Computed values

| compound | symmetry | system | theory | remark | result | measured |
|---|---|---|---|---|---|---|
| triclinic Pb4Sr2O4BrCl3 | P1 | biaxial ε∥ = -3%, (001) plane | DFT-r2SCAN | - | calculated lowest direct bandgap 2.655 eV | - |
| tetragonal cesium potassium sodium telluride (CsKNa2Te2) | I-4m2 | - | DFT-HSE06 | doubtful: it includes the strain energy of another functional's geometry | energy difference ΔE with respect to the P4mm ordered configuration -3.360 meV per atom | - |
| cubic Cr-Au compound Cr3Au | Pm-3n | - | PET-OMat-S (machine-learned potential) | - | K0 150 GPa | - |
| tetragonal Sc-Ag-Zn compound Sc5Ag4Zn | P4/mmm | - | r²SCAN-L | - | electronic DOS in a window of about ±0.2 eV centered on the Fermi energy 0.841 states/eV per atom | - |
| tetragonal CoPtGeSi | P4mm | fixed PtTiGeSi cell | DFT-HSE06 | - | calculated band gap Eg 0.00 eV | - |
| trigonal hafnium tin selenide (HfSn4Se10) | P-3m1 | - | r²SCAN+rVV10 | - | hole eff. mass (directional harmonic avg.) 0.315 mₑ | - |
| A-type Y2O3 | P-3m1 | -3% strain applied along the [11-20] axis | DFT-PBEsol | - | conduction-band effective mass 0.79 mₑ | - |
| rhombohedral U-Co compound UCo3 | R-3m | biaxial ε∥ = +4.5%, (0001) plane | DFT-r2SCAN | - | electronic DOS in a window of about ±0.4 eV centered on the Fermi energy 1.655 states/eV per atom; E_strained − E_unstrained 62.53 meV per atom; average in-plane stress (tensile positive) 15.70 GPa | - |
| D022-Ni3Ti | - | - | MEAM (force field) | - | K0 155 GPa | - |
| tetragonal K2Mg2SbBi | I-4m2 | - | optPBE-vdW | doubtful | hole eff. mass (directional harmonic avg.) 0.257 mₑ | - |
| orthorhombic Co-Pt compound Co2Pt | Cmcm | -1.2% strain applied along the [100] axis | DFT-HSE06 | - | electronic DOS in a window of about ±0.2 eV centered on the Fermi energy 0.329 states/eV per atom; spin polarisation near the Fermi level -21.60 %; maximum spin magnetic moment on a single atom 2.226 μ_B | - |
| tetragonal hafnium chromium nitride (Hf4CrN4) | I4/m | fixed Hf4TiN4 cell | BEEF-vdW | - | magnetic moment 0.03 μ_B/atom | - |
| N-Nb2O5 | - | - | DFT-HSE06 | - | volume 14.0 Å³ per atom | Nb2O5 (C2/c): volume = 11.91 Å³/atom (diffraction) |
| tetragonal Cr-Co compound CrCo7 | P4/mmm | biaxial ε∥ = -1.5%, (001) plane | MACE-MPA-0 (machine-learned potential) | - | E_strained − E_unstrained 4.904 meV per atom; average in-plane stress (tensile positive) -5.080 GPa | - |
| orthorhombic NiSeO3 | Pnma | under biaxial strain of -4.5% in the (001) plane, other dimensions fixed | r²SCAN+rVV10 | not the ground state; doubtful | hole eff. mass (directional harmonic avg.) 1.663 mₑ | - |
| orthorhombic IrRu3Zr2Si2Ge | Amm2 | - | DFT-r2SCAN | - | formation energy -0.76 eV atom⁻¹ | - |